With GGA-PBEsol, we obtain for magnesium metasilicate (Cm) a softest optical mode frequency at q = 0 (negative if unstable) of 33.91 cm-1, a mean electronic dielectric constant ε∞ of 3.275 and an orientationally averaged refractive index in the long-wavelength limit of 1.810. In the lab, MgSiO3 (Pbca) shows an electronic permittivity of 2.66 (along c, 60 K, polarised infrared reflectance). In the lab, MgSiO3 (clinoenstatite, P21/c) shows a refractive index of 1.66 (at 589 nm).
Calculations on K5RbS6 (Amm2) ((100) in-plane biaxial strain of -4.5%, no out-of-plane cell relaxation) with GGA-PBE yield a softest optical mode frequency at q = 0 (negative if unstable) of 74.99 cm-1 and a mean electronic dielectric constant ε∞ of 3.178.